Calculated properties

SevenNet-0 (machine-learned potential) run on MoW (space group Cmme) finished: V/N = 16.1 A^3/atom
PBEsol+D3 run on SrCaTe2 (space group P4/mmm) finished: V/N = 33.1 A^3/atom
PET-MAD-S 1.6 (machine-learned potential) run on ScVGaAs (space group Pmn21), at 8 GPa finished: V/N = 15.4 A^3/atom
PET-OMat-S (machine-learned potential) run on Sn2Cd3Pt3 (space group Pm) finished: V/N = 20.2 A^3/atom
PBE+D3 run on CuAu-I ordered GaInAs2 (space group P-4m2) finished: V/N = 26.1 A^3/atom
DFT (PBEsol) run on ScZnGe (space group P-62m) finished: V/N = 17.0 A^3/atom
DFT (PBEsol) run on calcite-type InBO3 (space group R-3c), -0.5% biaxial strain in the (0001) plane finished: V/N = 10.5 A^3/atom [measured: unstrained InBO3 (R-3c): volume = 10.36 Å³/atom (296 K, diffraction)]
DFT (PBEsol) run on Ti2ZrHfN4 (space group Pmmm), (010)-plane biaxial strain: -0.8% finished: V/N = 10.5 A^3/atom
MACE-MPA-0 (machine-learned potential) run on CaPbSn2O6 (space group P4/mmm) finished: V/N = 13.7 A^3/atom
DFT (PBE) run on Ti3HfSi3Ge (space group Pm), +1% axial strain in the [001] direction finished: V/N = 15.9 A^3/atom
DFT (PBEsol) run on Co9Mo (space group P-6m2), (0001)-plane biaxial strain: +1.6% finished: V/N = 11.2 A^3/atom
DFT (PBEsol) run on NaAgSc2Te2Se2 (space group P4/mmm) finished: V/N = 23.1 A^3/atom
DFT-LDA run on TiZrSr2O6 (space group P4/mmm) finished: V/N = 12.6 A^3/atom
EAM (force field) run on AgCo (space group P-6m2), -1.2% axial strain in the [1-100] direction finished: V/N = 14.2 A^3/atom
DFT (PBEsol) run on ZnCd2S2Se (space group Imm2) finished: V/N = 23.8 A^3/atom
DFT (PBE) run on cubic BTO (space group Pm-3m), (111)-plane biaxial strain: -2% finished: V/N = 12.7 A^3/atom [measured: unstrained BaTiO3 (Pm-3m): volume = 13.14 Å³/atom (298 K, diffraction)]
PET-OMAD-S (machine-learned potential) run on NaCl-type tin monosulfide finished: V/N = 23.6 A^3/atom [measured: volume = 24.39 Å³/atom (diffraction)]
PET-OMat-S (machine-learned potential) run on MoWCo2O8 (space group P2), -3.6% axial strain in the [100] direction finished: V/N = 11.1 A^3/atom
MACE-MPA-0 (machine-learned potential) run on CrAgSeTe (space group R3m), (0001)-plane biaxial strain: -3% finished: V/N = 28.1 A^3/atom
DFT (PBE) run on TiZrN2 (space group R-3m), under an applied pressure of 5 GPa finished: V/N = 10.7 A^3/atom
MACE-MPA-0 (machine-learned potential) run on SnSiGeO6 (space group P1), (010)-plane biaxial strain: +2.4% finished: V/N = 15.8 A^3/atom
GFN1-xTB (tight binding) run on B2NP (space group Pmm2), under an applied pressure of 1.5 GPa (remark: doubtful) finished: V/N = 11.2 A^3/atom
DFT (PBEsol) run on In3ScN4 (space group P3m1), (0001)-plane biaxial strain: -0.8% finished: V/N = 14.9 A^3/atom
PET-OMat-S (machine-learned potential) run on YDy (space group P-6m2) finished: V/N = 32.4 A^3/atom